Computed values

| Compound | Space group | System | Method | Remark | Result | experimental value |
|---|---|---|---|---|---|---|
| HfZrGe2 | Pmc2_1, No. 26 | SL with (m, n) = (2, 2) | SevenNet-l3i5 (machine-learned potential) | - | Debye temperature (elastic) 274.4 K | - |
| IrCo4 | C2/m, No. 12 | - | PBEsol | - | lattice parameter a 8.321 Å; unit-cell parameter b 2.553 Å; unit-cell parameter c 6.124 Å; mass density 12.71 g/cc; nearest-neighbor distance averaged over all atoms 2.440 Å; β angle of the conventional unit cell 120.7 degrees | - |
| Cd2ZnHgS4 | Pc, No. 7 | SL with (m, n) = (2, 2) | mBJ | - | orientationally averaged effective hole mass (harmonic average) 0.494 m_0 | - |
| Al2SbAs | P-6m2 | 1 + 1 superlattice | r²SCAN | - | bulk elastic modulus 77 GPa | - |
| CoIrAl2 | P4/mmm, No. 123 | SL with (m, n) = (1, 1) | r²SCAN | - | spin polarization ratio near the Fermi energy 39.56 %; highest spin magnetic moment among all atomic sites 0.577 μB | - |
| MnNiSeS | Pmm2 | 1 + 1 superlattice | PBEsol+DMFT | - | calculated Eg 0.00 eV | - |
| Mn2Co2SiGe | P-6m2, No. 187 | SL with (m, n) = (1, 1) | AM05 | - | net spin moment 0.86 μB/atom | - |
| ZnCdTi2O6 | R3, No. 146 | SL with (m, n) = (1, 1) | MACE-MPA-0+D3(BJ) (machine-learned potential) | - | bulk elastic modulus 162 GPa | - |
| CsAlBiH | P3m1, No. 156 | - | HISS | doubtful | orientationally averaged effective hole mass (harmonic average) 0.165 m_0 | - |
| SnGeS4 | I-4, No. 82 | SL with (m, n) = (1, 1) | HSE06 | - | cell volume per atom 27.0 Å3/atom | - |
| MnTe | Fm-3m | - | LDA | not the ground state | net spin moment 2.11 μB/atom | - |
| Pt2B | Pnnm | - | MACE-MPA-0 (machine-learned potential) | - | formation energy from the elements -0.25 eV atom⁻¹ | - |
| BiInAsP | R3m | 1 + 1 superlattice | HSE06 | - | D(E) averaged from about 0.4 eV below to about 0.4 eV above EF 0.294 states/eV per atom | - |
| V6PdPt | Pm-3 | 1 + 1 superlattice | r²SCAN | - | D(E) averaged from about 0.4 eV below to about 0.4 eV above EF 1.204 states/eV per atom | - |
| Sr4Hg3Ga | Pmm2, No. 25 | - | rMS-RPBEl | - | D(E) averaged from about 0.4 eV below to about 0.4 eV above EF 0.813 states/eV per atom | - |
| NbVRe2B4 | Amm2, No. 38 | - | r²SCAN | - | mass density 11.57 g/cc; nearest-neighbor distance averaged over all atoms 2.047 Å; lattice parameter a 6.151 Å; unit-cell parameter b 3.126 Å; unit-cell parameter c 8.351 Å; average distance from Re to its 7 nearest neighbors 2.340 Å | - |
| Ni2Sn3 | P-3m1, No. 164 | - | PBEsol | - | Debye temperature (elastic) 206.4 K | - |
| tungsten tetraboride | Immm, No. 71 | - | r²SCAN | - | D(E) averaged from about 0.4 eV below to about 0.4 eV above EF 0.088 states/eV per atom | - |
| Nb2NiPt | P2/m, No. 10 | SL with (m, n) = (2, 2) | PET-OMat-S (machine-learned potential) | - | cell volume per atom 15.6 Å3/atom | - |
| Ca2Eu2As2O | Cmm2, No. 35 | SL with (m, n) = (2, 2) | PBEsol | - | cell volume per atom 23.3 Å3/atom | - |
| SnSiO4 | Cmmm, No. 65 | - | r²SCAN | - | electron effective mass m* 0.30 m_0 | - |
| V3Cr3Sn2 | R32, No. 155 | SL with (m, n) = (1, 1) | r2SCAN+rVV10 | - | D(E) averaged from about 0.4 eV below to about 0.4 eV above EF 0.657 states/eV per atom | - |
| gadolinium indate | P3m1, No. 156 | SL with (m, n) = (1, 1) | SevenNet-l3i5 (machine-learned potential) | - | cell volume per atom 13.8 Å3/atom | GdInO3 (P63cm): volume = 14.27 Å³/atom (273 K, diffraction) |
| AlAg | P-3m1, No. 164 | SL with (m, n) = (4, 4) | EAM (force field) | - | bulk elastic modulus 92 GPa | - |